Q: What does GGA-PBEsol give for nickel trialuminide (Pmmm) (-0.8% biaxial strain parallel to (010))?
A: The volume is 13.8 Å³/atom.

Q: What does RPA@r2SCAN give for MgHg2F6 (P-31m) (remark: doubtful: it includes the strain energy of another functional's geometry)?
A: The energy of formation is -2.17 eV/atom.

Task: estimate the HSE06+D3 result for C38H22 (P21/c) (under 2 GPa).
Answer: longest distance from C to its first shell of neighbours 1.424 Å and change in volume -12.19 %

Task: estimate the HSE result for silver gallium telluride (I-42d) (-0.5% uniaxial strain parallel to [110]).
Answer: mean electron mass 0.10 m_e

Task: estimate the r²SCAN result for H2V2O5 (C2/m).
Answer: density of states within about 0.2 eV of the Fermi level 0.206 states/eV per atom, spin polarisation near the Fermi level 100 % and largest spin moment on one atom 1.076 μB

Q: What does SOGGA11 give for vanadium(III) bromide (C2/m) (AFM, alternating (100) planes) (remark: doubtful: it includes the strain energy of another functional's geometry)?
A: The energy relative to the ferromagnetic start is -6.70 meV per V atom.

Task: estimate the HSE result for Hg3Zn3Se5Te (P3m1).
Answer: theoretical smallest direct gap 0.631 eV

Task: estimate the PET-OMAD-S (machine-learned potential) result for Zr4NbN4 (I4/m).
Answer: volume 12.7 Å³/atom

Q: What does r²SCAN give for Zr8W (I4/mmm)?
A: The density of states within about 0.2 eV of the Fermi level is 1.531 states/eV per atom.

Task: estimate the MS2 result for InAlPSb (Pmc21) (remark: doubtful: it includes the strain energy of another functional's geometry).
Answer: energy of formation -0.25 eV/atom

Task: estimate the GGA-PBEsol result for HfZrIr2Co2In2 (P-4m2).
Answer: lattice constant a 4.482 Å, lattice constant c 6.352 Å, density 13.03 g/cm³, mean distance to the nearest neighbour 2.742 Å, shortest distance from In to its first shell of neighbours 2.737 Å and longest distance from In to its first shell of neighbours 2.757 Å

Q: What does r2SCAN+rVV10 give for MgCd2SnS4 (Imm2)?
A: The volume is 25.2 Å³/atom.

Task: estimate the PET-OMAD-S (machine-learned potential) result for Ti5Te4 (I4/m) (under 0.5 GPa).
Answer: volume 20.6 Å³/atom
Measurements on Ti5Te4 (I4/m) at ambient pressure find a volume of 21.65 Å³/atom (diffraction).

Task: estimate the HSE result for Fe7Sn (I4/mmm).
Answer: net moment 2.41 μB/atom

Q: What does r²SCAN give for MoPd3Ni (C2/c)?
A: The density of states within about 0.2 eV of the Fermi level is 0.851 states/eV per atom.

Task: estimate the PET-OMat-S (machine-learned potential) result for Ta3Zr2CN4 (P3m1).
Answer: shear modulus (Hill average) 154.8 GPa, Young's modulus (Hill average) 388.3 GPa, elastic constant C11 478.2 GPa, elastic constant C12 135.8 GPa, elastic constant C13 134.1 GPa and elastic constant C33 620.5 GPa

Task: estimate the rVV10 result for C18H14N2O2S2 (P21/c).
Answer: energy of formation -0.14 eV/atom

Q: What does optPBE-vdW give for Cu2In3Si2 (C2/m) (remark: doubtful: it includes the strain energy of another functional's geometry)?
A: The energy of formation is 0.28 eV/atom.

Q: What does PET-OMAD-S (machine-learned potential) give for Hf3CdC2 (P63/mmc) (+0.8% biaxial strain parallel to (11-20))?
A: The energy relative to the unstrained cell is 1.682 meV/atom and the mean in-plane stress, positive in tension is 2.090 GPa.

Task: estimate the r2SCAN+D3(BJ) result for AgAuCl4 (C2/m).
Answer: energy of formation -0.51 eV/atom

Task: estimate the r²SCAN result for Fe3CoPtNi7 (Pmmm) (remark: doubtful: it includes the strain energy of another functional's geometry).
Answer: energy of formation -0.15 eV/atom

Q: What does r2SCAN-L give for RuFeP2 (P21/m) (remark: doubtful: it includes the strain energy of another functional's geometry)?
A: The energy of formation is -0.48 eV/atom.

Task: estimate the r2SCAN+rVV10 result for Sn3MgO4 (Amm2).
Answer: volume 17.1 Å³/atom

Q: What does GGA-PBEsol give for Mg5Sc3 (Cmmm)?
A: The lattice constant a is 7.291 Å, the lattice constant b is 9.967 Å, the lattice constant c is 4.951 Å, the density is 2.366 g/cm³ and the mean distance to the nearest neighbour is 3.068 Å.